First-principles data

formula  space group  experiment  method  remark  highest zone-center phonon frequency [cm⁻¹]
LiSr4B3N6  Im-3m  -  DFT-LDA  without LO-TO splitting  1709
Cl6 In1 Se1 Tl1  I-4, #82  -  DFT (PBEsol)  without LO-TO splitting  290
As2 Nb1 Si2 Ta1  P4mm, #99  -  HSE06 hybrid DFT  without LO-TO splitting  426
D03 triiron silicide  -  -  DFT (PBEsol)  without LO-TO splitting  349
cubic zinc monoselenide  -  highest zone-centre phonon = 205 cm⁻¹ (zinc blende, powder, 300 K, Raman scattering)  DFT-LDA  without LO-TO splitting  219
LaPd2Ga  R-3m  -  HISS  without LO-TO splitting  185
Cs2MoOF5  I4mm  -  optB88-vdW  without LO-TO splitting  924
FePt2Ni  P4/mmm  -  HSE06 hybrid DFT  without LO-TO splitting  245